## InSbTe₃ (space group P-1)
SevenNet-0 (machine-learned potential) results
remark: doubtful: it includes the strain energy of another functional's geometry
ΔE_f: -0.2 eV/atom

## cubic perovskite lead titanium oxide, starting from the Pm-3m structure
r2SCAN results
remark: doubtful: it includes the strain energy of another functional's geometry
ΔE_f: -2.5 eV/atom
expt.: PbTiO3 (P4mm): formation enthalpy = -1191 kJ/mol, or -2.468 eV/atom (single crystal, 298 K, Knudsen effusion mass spectrometry with DSC heat capacities)

## BaCaV₂O₆ (space group P4/mmm)
PBEsol results
remark: doubtful: it includes the strain energy of another functional's geometry
ΔE_f: -3.0 eV/atom

## CuAlI₃Br (space group Cm)
optB88-vdW results
remark: doubtful: it includes the strain energy of another functional's geometry
ΔE_f: -0.8 eV/atom